DFT results

With HSE06, we obtain for VNb2C2 in C2/m a computed band gap of 0.00 eV.
Calculations on a (010) slab of CoAgF4 in Cmmm (14.5 Å thick layer) with HSE06 (remark: not the ground state) yield a computed band gap of 2.65 eV.
With PBEsol+DMFT, we obtain for a (10-10) slab of SnFe3 in P63/mmc (4.6 Å thick layer) a computed band gap of 0.00 eV.
Calculations on a (001) film of Ti2TaNb8 (about 12 Å thick (on the ordered crystal's own axes), with Zr for the outermost Nb) with HSE06 yield a computed band gap of 0.00 eV.
With BEEF-vdW, we obtain for the (100) surface of CaZnPtGe2 in I-4m2 (4.2 Å film) a computed band gap of 0.00 eV.
With HISS, we obtain for a (010) slab of RbH2OF in Pnma (4.1 Å thick layer) (remark: doubtful: the cells may differ in a second way, such as a distortion that only some of them made, so their differences needn't come from the stated change) a computed band gap of 7.51 eV.
With PBEsol, we obtain for CuYOSe in P4/nmm a computed band gap of 1.32 eV. Experimentally, it has an optical gap of 2.58 eV (polycrystal, bulk sample).
Calculations on a (101) film of WGe2 (about 12 Å thick, with As for the outermost Ge) with HSE06 yield a computed band gap of 0.00 eV.
With HSE06, we obtain for a (100) slab of AgScSe2 in P212121 (7.9 Å thick layer) a computed band gap of 2.54 eV.
Calculations on a (010) slab of GaRhY in Pnma (8.5 Å thick layer) with r2SCAN yield a computed band gap of 0.00 eV.
With HSE06, we obtain for a (010) slab of AlGaAsSb in Pmm2 (18.8 Å thick layer) a computed band gap of 1.13 eV.
With HSEsol, we obtain for a (110) slab of Co4RuZr5 in P4/mmm (9.0 Å thick layer) a computed band gap of 0.00 eV.
Calculations on Pd2Ni2GeTi in P4mm with TPSS yield a computed band gap of 0.00 eV.
Calculations on a (100) slab of W4Nb in C2/m (19.4 Å thick layer) with HSE03 yield a computed band gap of 0.00 eV.
Calculations on alpha-tin in Fd-3m with HISS yield a computed band gap of 0.00 eV. Experimentally, it has a band gap of 0.0 eV (α, 300 K).
Calculations on a (110) slab of Cu7Rh3 in C2/m (10.5 Å thick layer) with WC yield a computed band gap of 0.00 eV.
With HSEsol, we obtain for a (100) slab of Ag4Pd5 in I4/mmm (16.8 Å thick layer) a computed band gap of 0.00 eV.
Calculations on a (11-20) slab of epsilon-nickel nitride (11.4 Å thick layer) with HSE06 yield a computed band gap of 0.00 eV.
With WC, we obtain for a (101) slab of Ti6CBi2 in I4/mmm (9.7 Å thick layer) a computed band gap of 0.00 eV.
With HSE06, we obtain for a (110) slab of AgScY2 in P4/mmm (4.9 Å thick layer) a computed band gap of 0.00 eV.
Calculations on Ca2Cs2AsSb in P4mm with r2SCAN yield a computed band gap of 2.04 eV.
With r2SCAN, we obtain for a (100) slab of NbSiC2 in Pmn21 (9.5 Å thick layer) a computed band gap of 0.00 eV.
Calculations on a (010) slab of double perovskite NiMnLa2O6 in P21/c (8.1 Å thick layer) with PBEsol (remark: doubtful: the gap is so narrow that the bands may be crossed or inverted) yield a computed band gap of 0.03 eV. As measured, bulk NiMnLa2O6 (P21/c) has a band gap of 1.4 eV.
With ωB97X, we obtain for Tl2CdSiTe4 in I-42m a computed band gap of 4.81 eV.